Computed values

ReWMo2P4As4 (P1) was studied in MACE-MPA-0 (machine-learned potential), where its mean atomic volume equals 15.7 Å³ per atom. Within MACE-MPA-0 (machine-learned potential), K4PbO4 (P-1) is found to have a mean atomic volume of 22.0 Å³ per atom. In the lab, it shows a volume of 20.79 Å³/atom (diffraction). InAlN2 (P3m1) was studied in PBEsol, where its mean atomic volume equals 12.9 Å³ per atom. Within SevenNet-l3i5 (machine-learned potential), Ge2N2O (Cmc21) is found to have a mean atomic volume of 14.2 Å³ per atom. As measured, it has a volume of 13.68 Å³/atom (diffraction). Within PBEsol, WC-type VC is found to have a mean atomic volume of 9.0 Å³ per atom. In the lab, VC (Fm-3m) shows a volume of 9.14 Å³/atom (diffraction). Within MACE-MPA-0 (machine-learned potential), PbCd4S5 (C2/m) is found to have a mean atomic volume of 22.0 Å³ per atom. Si2SnGe (P31m) was studied in LDA, where its mean atomic volume equals 23.1 Å³ per atom. LaScGe2Si2 (P2) was studied in PET-OMAD-S (machine-learned potential), where its mean atomic volume equals 20.2 Å³ per atom.